## InP
DFT (PBE) results
mean atomic volume: 26 Å³ per atom
experimental value: volume = 25.41 Å³/atom (diffraction)